Task: estimate the HSE result for ordered NbNiSi₀.₅Ge₀.₅ (space group Imma).
Answer: bulk modulus 213 GPa

Q: What does PET-OMat-S (machine-learned potential) give for TiTa₃Nb₄ (space group P4/mmm)?
A: The lowest optical phonon at the zone centre (negative if imaginary) is 83.48 cm⁻¹.

Task: estimate the LDA result for CaSn₂ (space group P3̄m1) (uniaxial strain ε = +1.5% along [112̄0]).
Answer: energy relative to the unstrained cell 0.530 meV/atom and uniaxial stress, positive in tension 0.470 GPa

Task: estimate the N12-SX result for tin disulfide (space group R3̄m) (under biaxial strain of -0.8% in the (0001) plane).
Answer: calculated smallest direct gap 2.563 eV
Experimentally, unstrained SnS2 (CdI2 type (C6), P-3m1) has a smallest direct gap of 2.88 eV (direct transition, optical absorption).

Task: estimate the PBEsol+D3(BJ) result for SbS₂ (space group C2/m).
Answer: calculated band gap 0.97 eV

Task: estimate the TASK result for Bi7SbO12 (space group P1).
Answer: electron effective mass 0.57 m_e

Q: What does HSE give for ordered TaZr₀.₇₅Ti₀.₂₅Si (space group C2/m)?
A: The volume is 17.0 Å³/atom.

Q: What does PET-OMat-S (machine-learned potential) give for CsCl-type RhIn (space group Pm3̄m) (+1.6% (110) biaxial strain, out-of-plane dimension fixed)?
A: The lowest optical phonon at the zone centre (negative if imaginary) is 141.7 cm⁻¹.

Task: estimate the HSE result for Rb₂GeClBr₃ (space group Immm).
Answer: lowest optical phonon at the zone centre (negative if imaginary) -134.6 cm⁻¹

Q: What does mBEEF give for PbSi₅C₆ (space group P31m)?
A: The volume is 11.3 Å³/atom.

Task: estimate the HSE result for NaCuC₂ (space group P4/mmm).
Answer: lattice constant a 3.791 Å, lattice constant c 4.963 Å, density 2.573 g/cm³ and mean distance to the nearest neighbour 1.774 Å
In the lab, it shows a = 3.766 Å (X-ray powder diffraction).

Q: What does r²SCAN give for NaIrSSe (space group R3m)?
A: The electron effective mass is 0.34 m_e.